Compound	Space group	System	Theory	Volume [Å³/atom]	experimental value
BaMg2Sb2	P-3m1	-	PBE+D3(BJ)	31.4	volume = 31.92 Å³/atom (diffraction)
ScAgSe2	P-3m1, trigonal	(0001) plane strained biaxially by -0.75%	PET-OMAD-S (machine-learned potential)	20.6	-
rock salt lanthanum monoantimonide	Fm-3m, cubic	-	PBE+D3(BJ)	33.7	volume = 33.93 Å³/atom (diffraction)
CsCl-type ScAl	-	-	PBEsol	18.7	-
γ-titanium monoaluminide	-	-	PBE	16.2	-
zircon lutetium vanadate	-	under 9 GPa	PET-OMAD-S (machine-learned potential)	12.0	LuVO4 (I41/amd) at ambient pressure: volume = 12.80 Å³/atom (298 K, diffraction)
W2RhAl5	P4/mmm, tetragonal	-	PBE	15.2	-
fcc calcium metal	Fm-3m, cubic	-	LDA	37.7	volume = 43.93 Å³/atom (298 K, diffraction)
TiMo2	P-3m1, trigonal	-	MACE-MPA-0 (machine-learned potential)	15.8	-
cadmium monosulfide (CdS)	P63mc, hexagonal	-	PBE+D3	25.3	CdS (F-43m): volume = 24.81 Å³/atom (diffraction)
indium metal (In)	Cmce, orthorhombic	-	PBEsol	28.3	In (I4/mmm): volume = 26.02 Å³/atom (diffraction)
MgCdS2	R3m, rhombohedral	-	PBE	24.5	-
211 MAX phase Ti2AlC	-	(0001) plane strained biaxially by +1.5%	CHGNet 0.3.0 (machine-learned potential)	14.2	-
ScNi	Pm-3m, cubic	under 4 GPa	LDA	14.2	ScNi (Pm-3m) at ambient pressure: volume = 15.94 Å³/atom (diffraction)
rock-salt ZnTe	Fm-3m	-	r2SCAN	23.4	ZnTe (F-43m): volume = 28.22 Å³/atom (diffraction)
Li2PtGa	F-43m, cubic	-	LDA	13.1	volume = 13.97 Å³/atom (diffraction)
boron nitride (BN)	Fmm2, orthorhombic	(010) plane strained biaxially by +1%	rev-vdW-DF2	9.2	unstrained BN (F-43m): volume = 5.91 Å³/atom (diffraction)
YAuGe	P63mc	-	PBEsol	20.3	volume = 20.52 Å³/atom (diffraction)
Sn7Ge	P-43m, cubic	-	PBEsol	33.3	-
Ti2VCN2	I4/mmm, tetragonal	-	LDA	9.0	-
Re	Fm-3m	-	PBEsol	14.6	Re (P63/mmc): volume = 14.71 Å³/atom (diffraction)
LaNi	Cmcm, orthorhombic	-	PBEsol	21.7	-
strontium diboride (SrB2)	P6/mmm, hexagonal	-	r2SCAN	14.0	-
rutile-type ruthenia	-	under uniaxial strain of +1% in the [001] direction	PBEsol	10.3	unstrained RuO2 (P42/mnm): volume = 10.45 Å³/atom (diffraction)
C54 titanium disilicide	-	under uniaxial strain of +0.75% in the [010] direction	PBEsol	13.9	unstrained TiSi2 (Fddd): volume = 14.14 Å³/atom (diffraction)
SiGe	P-6m2, hexagonal	(10-10) plane strained biaxially by -1.2%	r2SCAN	20.9	-
LiIn	Pm-3m, cubic	-	PBEsol	18.7	LiIn (Fd-3m): volume = 19.53 Å³/atom (diffraction)
L21 LuCu2In	-	-	PET-OMAD-S (machine-learned potential)	16.9	volume = 17.24 Å³/atom (diffraction)
AlIn3N4	P-43m, cubic	-	vdW-DF	15.2	-
cubic dilithium sulfide	-	-	PBEsol	15.1	volume = 15.62 Å³/atom (diffraction)
chalcopyrite lithium gallium ditelluride	-	-	LDA	28.2	-
cubic potassium metatantalate	-	under uniaxial strain of -4.5% in the [001] direction	r2SCAN	12.4	unstrained KTaO3 (Pm-3m): volume = 12.69 Å³/atom (298 K, diffraction)